Computed values

Crystal	Symmetry	Functional	Atomic volume [Å³ per atom]	observed
Eu4In2N	I41/amd	r2SCAN	26.8	-
Ho$_{2}$InSe	P4/nmm, No. 129	r2SCAN	26.0	-
Ta$_{3}$Ru$_{4}$Cu	Pmmm, No. 47	r2SCAN	15.0	-
Pd$_{4}$S	P$\bar{4}$2$_{1}$c, No. 114	r2SCAN	14.9	-
betaII-Li$_{2}$FeSiO$_{4}$	-	HSE06	10.3	volume = 10.44 Å³/atom (diffraction)
Cd$_{3}$BeTe$_{4}$	P$\bar{4}$3m, No. 215	r2SCAN	31.7	-
In17Al18SiP36	Pm	r2SCANh	22.6	-
Au$_{4}$In$_{3}$Sb	Pmm2, No. 25	r2SCAN	21.6	-
PuRh3	Pm-3m	r2SCAN	16.2	volume = 16.11 Å³/atom (diffraction)
Y$_{3}$PdSn$_{3}$	C2/m, No. 12	r2SCAN	25.3	-
Y$_{2}$Ag$_{3}$Cd$_{3}$	R3m, No. 160	r2SCAN+rVV10	20.9	-
Nb$_{4}$AgC$_{2}$	Cmcm, No. 63	r2SCAN	14.5	-
Fe7Ti3O15	Cc	r2SCAN+U	10.4	-
TlGaTe2	I4/mcm	r2SCANh	31.7	volume = 30.48 Å³/atom (diffraction)
Sc$_{4}$In$_{2}$C	I4/mmm, No. 139	r2SCAN	21.5	-
PdSiSe3	C2/m	r2SCAN+rVV10	23.9	-
Ca$_{11}$Pb(O$_{2}$)$_{6}$F$_{12}$	P1, No. 1	r2SCAN	13.4	-
ilmenite LiNbO$_{3}$	-	r2SCAN	11.1	volume = 11.26 Å³/atom (diffraction)
Li$_{16}$CuFe$_{8}$B$_{7}$O$_{32}$	C2, No. 5	HSE06	9.6	-
KPtAs	P2$_{1}$3, No. 198	r2SCAN	24.9	-
GdV2O4	Pnma	HSE06	11.0	-
1T-MoS$_{2}$	P$\bar{3}$m1, No. 164	r2SCAN+D4	18.0	MoS2 (R3m): volume = 17.68 Å³/atom (diffraction)
SnF$_{4}$	I4/mmm, No. 139	r2SCAN+rVV10	12.7	volume = 13.01 Å³/atom (diffraction)
Pt$_{15}$GaSi$_{24}$	P3m1, No. 156	r2SCAN	16.0	-